DFT results

Crystal	Symmetry	Case	measured	Theory	Remark	Result
LiBi$_{2}$NbO$_{6}$	Pm, No. 6	(010) plane strained biaxially by +3%	-	DFT-PBEsol	-	longest distance from Li to its first shell of neighbours 2.159 Å; strain normal to the (010) plane -2.286 %
NbVN$_{2}$	Pmmn, No. 59	-	-	MACE-MPA-0 (machine-learned potential)	-	volume 9.8 Å³ per atom
BaSnO$_{2}$F$_{2}$	R3m, No. 160	-	-	SevenNet-0 (machine-learned potential)	-	elastic constant C11 84.45 GPa; elastic constant C12 138.9 GPa; elastic constant C13 86.47 GPa; elastic constant C33 168.7 GPa; elastic constant C44 48.77 GPa
4H-Ge	P63/mmc	started as P63/mmc	Ge (Fd-3m): Poisson's ratio = 0.27 (298 K), Knoop hardness = 7.65 GPa, longitudinal speed of sound = 5.41 km/s, transverse speed of sound = 3.1 km/s (293 K); Ge (diamond, Fd-3m): Debye temperature = 378 K	DFT (LDA)	-	elastic constant C44 46.94 GPa; Poisson's ratio (Hill average) 0.200; Vickers hardness (empirical estimate) 8.343 GPa; longitudinal speed of sound in a polycrystal 5.159 km/s; transverse speed of sound in a polycrystal 3.160 km/s; elastic Debye temperature 371.8 K
SnGeSi	Pmm2, No. 25	+1.5% [001] uniaxial strain	-	DFT-PBE	-	density of states within about 0.4 eV of the Fermi level 0.096 states/eV per atom
B2 NiAl	-	biaxially strained by +1.6% in the (110) plane, cell otherwise fixed	-	WC	-	density of states within about 0.2 eV of the Fermi level 0.425 states/eV per atom; mean Fermi velocity 7.234 10⁵ m/s
HgS	P6$_{3}$/mmc, No. 194	-	HgS (α (cinnabar), P3121): formation enthalpy = -58.2 kJ/mol (298 K)	PBE+D3(BJ)	-	formation energy -0.04 eV per atom
alpha-cristobalite SiO2	P41212	-	electronic permittivity = 2.21 (in the basal plane), refractive index = 1.484 (α-cristobalite, at 589.2 nm), size of the birefringence = 0.003 (α-cristobalite, single crystal, average value for the natural mineral)	DFT-PBEsol	-	lowest optical phonon at the zone centre (negative if imaginary) 43.92 cm⁻¹; mean electronic relative permittivity 2.252; long-wavelength refractive index (mean over directions) 1.501; birefringence (extraordinary less ordinary index) -0.007
BaCdOSe	Pm, No. 6	-	-	SevenNet-l3i5 (machine-learned potential)	-	volume 24.9 Å³ per atom
ordered Ga$_{2}$Se$_{0.5}$S$_{2.5}$	-	2D slab	-	r2SCAN+D3(BJ)	-	ionization energy 6.12 eV
MgZnO2	Cmmm	-1.6% biaxial strain in the (001) plane	-	PET-OMAD-S (machine-learned potential)	-	energy relative to the unstrained cell 2.342 meV/atom; mean in-plane stress, positive in tension -1.847 GPa
SiCO$_{4}$	P2, No. 3	-	-	HSE06@PBE	-	calculated smallest direct gap 8.681 eV
Ba$_{2}$ScNbO$_{6}$	P4/mmm, No. 123	(001) plane strained biaxially by -1%	-	DFT-PBEsol	-	energy relative to the unstrained cell 3.322 meV/atom; mean in-plane stress, positive in tension -3.744 GPa
HfNb4C2N3	R3m	-	-	PET-MAD-S 1.6 (machine-learned potential)	-	bulk modulus 268 GPa
LuYAl2O6	#44	-	-	r2SCAN+D3(BJ)	without LO-TO splitting	highest zone-center phonon 788 cm⁻¹
Ba3CaN2O	P4/mmm	-	-	MACE-MPA-0 (machine-learned potential)	-	lowest optical phonon at the zone centre (negative if imaginary) -34.37 cm⁻¹
HfNb$_{2}$CN$_{2}$	C2/m, No. 12	-	-	PET-OMat-S (machine-learned potential)	-	shear modulus (Hill average) 144.7 GPa; Young's modulus (Hill average) 367.3 GPa; highest zone-centre vibration of the computed cell 666.8 cm⁻¹; energy relative to the Immm order -16.48 meV/atom
Sr2ZrTiO6	P4/mmm	at 3 GPa	-	WC	doubtful	hole mass (harmonic mean over directions) 1.237 m_e
Mg$_{2}$GeSiN$_{4}$	P2$_{1}$, No. 4	biaxially strained by +1% in the (010) plane, cell otherwise fixed	-	PBE+D3	-	electron effective mass 0.29 electron masses
ordered Zr$_{0.75}$Ti$_{0.25}$O$_{2}$	P$\bar{4}$m2, No. 115	at 10 gigapascals	-	DFT-PBEsol	-	lattice constant a 3.488 Å; lattice constant c 10.08 Å; density 6.088 g/cm³; mean distance to the nearest neighbour 2.020 Å; shortest distance from Ti to its first shell of neighbours 1.976 Å; longest distance from Ti to its first shell of neighbours 1.976 Å
Cu2O	Pn-3m	-	band gap = 2.1 eV (direct)	HSEsol	-	calculated band gap 2.05 eV
CrVTe$_{4}$	P2/m, No. 10	-	-	rev-vdW-DF2	-	density of states within about 0.2 eV of the Fermi level 0.741 states/eV per atom; spin polarisation near the Fermi level 67.90 %; largest spin moment on one atom 2.684 μB
Pt$_{3}$Zn$_{3}$Sn$_{2}$	Pmm2, No. 25	-	-	PET-MAD-S 1.6 (machine-learned potential)	without LO-TO splitting	highest zone-center phonon 245 cm⁻¹
In$_{5}$GaN$_{6}$	P3m1, No. 156	-1% [0001] uniaxial strain	-	GFN1-xTB (tight binding)	-	energy relative to the unstrained cell 0.577 meV/atom; uniaxial stress, positive in tension -1.104 GPa